DFT results

Calculations on hexagonal NiSrO3 (uniaxial strain ∥ [1-100]: -1.5%) with PBEsol (remark: doubtful) yield a directionally averaged hole effective mass (harmonic mean) of 3.319 m0.
Calculations on PbGaNi2Fe4 (P-4m2, No. 115) with SevenNet-l3i5 (machine-learned potential) yield a formation enthalpy of 0.06 eV/atom.
With SevenNet-l3i5 (machine-learned potential), we obtain for Hf5MoIr4 (P4/mmm) an isotropic shear modulus μ (Hill approximation) of 13.25 GPa, a Young's modulus (Voigt–Reuss–Hill average) of 38.79 GPa, an elastic tensor component C11 of 178.1 GPa, an elastic tensor component C12 of 173.9 GPa, an elastic tensor component C13 of 175.9 GPa and an elastic tensor component C33 of 200.7 GPa.
Calculations on MnLa2O4 (I4/mmm, No. 139) with r2SCAN yield an average volume per atom of 14.0 Å³/atom.
Calculations on double perovskite Ba2NaO6I with BEEF-vdW yield a Poisson's ratio from the Hill-averaged bulk and shear moduli of 0.238, a polycrystalline longitudinal sound velocity of 4.930 km/s, a shear sound speed (polycrystalline) of 2.890 km/s and an elastic-constant Debye temperature T_D of 385.6 K.
With PET-OMat-S+D3(BJ) (machine-learned potential), we obtain for VCaI4 (P2/m, No. 10) a formation enthalpy of -1.31 eV/atom.
With r2SCAN-L, we obtain for Ir2Nb3Zr3 (Pmm2, No. 25) an average volume per atom of 18.4 Å³/atom.
Calculations on Sr5Se2S2Te (Immm, No. 71) with PET-OMat-S (machine-learned potential) yield a bulk modulus B of 40 GPa.
Experiment gives C18H4F4N4S4 (P-1) a volume of 12.15 Å³/atom (93 K, diffraction). Calculations on C18H4F4N4S4 (P-1, No. 2) with HSE06+D3 yield an average volume per atom of 12.6 Å³/atom.
With BEEF-vdW, we obtain for In2HgPt3 (P4/mmm, No. 123) (+3% isotropic strain within the (001) plane) (remark: doubtful: it relaxed to a cell whose proportions differ from the given one's by over 8%) an average volume per atom of 18.7 Å³/atom.
With MACE-MPA-0 (machine-learned potential), we obtain for PdK2O2 (Cmc21, No. 36) an isotropic shear modulus μ (Hill approximation) of 14.60 GPa, a Young's modulus (Voigt–Reuss–Hill average) of 39.16 GPa, a Poisson's ratio from the Hill-averaged bulk and shear moduli of 0.341, a polycrystalline longitudinal sound velocity of 3.842 km/s, a shear sound speed (polycrystalline) of 1.887 km/s and an elastic-constant Debye temperature T_D of 242.8 K.
Calculations on AuAgCl4 (C2/m, No. 12) (in the AgAuBr4 lattice) with r2SCAN+D3(BJ) yield a mean distance to the closest neighbouring atom of 2.361 Å and a mean Cl-site bond distance (CN = 2) of 2.512 Å.